DFT results

According to PBE+D3(BJ), α-cristobalite silicon dioxide(100) (P4_12_12) (5.0 Å thick film) has a calculated E_g of 5.8 eV. As measured, bulk SiO2 (amorphous, fused silica) has a band gap of 9.0 eV (298 K).
According to PBE0@PBE, a 2D form of Sn2S3Se (Cm) (2 layers thick) has a calculated E_g of 2.4 eV.
At the revPBE+D3 level, a thin film exposing the (110) face of Si2N2O (disilicon dinitride oxide) (film thickness ~14 Å) shows a calculated E_g of 3.8 eV.
According to HSE06@PBE, a sheet of GeTe (Ibam) (1 layer) has a calculated E_g of 0.5 eV. As measured, bulk GeTe (R3m) has an optical gap of 0.5 eV.
At the TPSS level, Sn3SeTe2(010) (C2/m) (13.1 Å thick film) shows a calculated E_g of 0.6 eV.
According to PBEsol, a (110) slab of KCl (potassium chloride) (8.8 Å thick film) has a calculated E_g of 4.5 eV. In the lab, bulk KCl (Fm-3m) shows a band gap of 8.7 eV.
At the HSE06+D3(BJ) level, the (11-20) surface of Na6SbBi (P-6m2) (13.6 Å film) shows a calculated E_g of 0.4 eV.
At the HSE06@PBE level, the (111) surface of antifluorite K2PtCl6 (Fm-3m) (5.8 Å film) shows a calculated E_g of 3.5 eV.
At the HSEsol level, Cu2BiSbS4 (Pmn2_1) shows a calculated E_g of 1.4 eV.
According to r2SCAN, spinel CdAl2O4 (Fd-3m) has a calculated E_g of 3.1 eV.
At the PBEsol level, the (100) surface of TiTa2Nb2N5 (C2/m) (10.4 Å film) shows a calculated E_g of 0.0 eV.
According to r2SCAN, VOCl (vanadium(III) oxide chloride) (Pmmn) (remark: doubtful: the gap is so narrow that the bands may be crossed or inverted) has a calculated E_g of 0.1 eV. In experiments on it, the band gap is 2.0 eV (bulk).